Computed values

Cd$_{6}$S$_{2}$Se$_{3}$Te (P3m1) by MACE-MPA-0 (machine-learned potential) (remark: without LO-TO splitting) → highest Γ-point phonon frequency 250 cm^-1
ordered GaSe$_{0.5}$S$_{0.5}$ (P$\bar{3}$m1) by PBE+D3(BJ) (remark: without LO-TO splitting) → highest Γ-point phonon frequency 335 cm^-1; vs measured: GaSe0.5S0.5 (alloy, layered hexagonal, P63/mmc): highest zone-centre phonon 340 cm⁻¹ (Raman spectroscopy)
HfS$_{2}$ (P$\bar{3}$m1), in the NbS$_{2}$ lattice by PBE+D3(BJ) (remark: without LO-TO splitting) → highest Γ-point phonon frequency 374 cm^-1; vs measured: unstrained HfS2 (1T, P-3m1): highest zone-centre phonon 340.2 cm⁻¹ (300 K, Raman scattering)
MgSr$_{2}$BaGe$_{2}$O$_{8}$ (P$\bar{3}$m1), in the BaSr$_{2}$MgSi$_{2}$O$_{8}$ lattice by r2SCAN (remark: without LO-TO splitting) → highest Γ-point phonon frequency 879 cm^-1
Co$_{3}$MnNb$_{2}$ (P6$_{3}$/mmc) by PET-OMat-S (machine-learned potential) (remark: without LO-TO splitting) → highest Γ-point phonon frequency 357 cm^-1
Cu$_{5}$Co (P$\bar{3}$m1) by MACE-MPA-0 (machine-learned potential) (remark: without LO-TO splitting) → highest Γ-point phonon frequency 237 cm^-1
Al$_{2}$AsBi (P3m1) by PBEsol+D3 (remark: without LO-TO splitting) → highest Γ-point phonon frequency 358 cm^-1
RbLaS2 (R-3m), (10-10) in-plane biaxial strain of -2.4% by PBEsol (remark: without LO-TO splitting) → highest Γ-point phonon frequency 244 cm^-1
Mg2SSe (P-4m2), +1% biaxial strain in the (001) plane by PBEsol (remark: without LO-TO splitting) → highest Γ-point phonon frequency 319 cm^-1
Al$_{2}$O$_{3}$ (P$\bar{4}$m2) by rigid-ion Morse (force field) (remark: without LO-TO splitting) → highest Γ-point phonon frequency 958 cm^-1; vs measured: Al2O3 (corundum, R-3c): highest zone-centre phonon 751 cm⁻¹ (ceramic, Raman backscattering)
HfY$_{2}$GeO$_{7}$ (Cm), -0.8% uniaxial deformation along [010] by PBEsol (remark: without LO-TO splitting) → highest Γ-point phonon frequency 886 cm^-1
SnPb2Ge3 (I-4m2) by PBE (remark: without LO-TO splitting) → highest Γ-point phonon frequency 197 cm^-1